Simulation summary

compound & symmetry & case & functional & remark & highest-frequency Γ mode without LO–TO splitting [1/cm] & observed \\
\hline
Ta$_{5}$NbC$_{6}$ & Pmmm & - & PET-MAD-S 1.6 (machine-learned potential) & without LO-TO splitting & 585 & - \\
wurtzite magnesium monoxide & P6$_{3}$mc & uniaxial [1$\bar{1}$00] strain of -1.6% & DFT (PBEsol) & without LO-TO splitting & 531 & unstrained MgO (rocksalt, Fm-3m): highest zone-centre phonon = 396 cm⁻¹ (single crystal, 300 K, infrared spectroscopic ellipsometry) \\
ZrTa$_{3}$Si$_{4}$ & Pm & - & PET-OMat-S (machine-learned potential) & without LO-TO splitting & 435 & - \\
V$_{2}$MoRu & Fm$\bar{3}$m & under 3 GPa & DFT (PBEsol) & without LO-TO splitting & 255 & - \\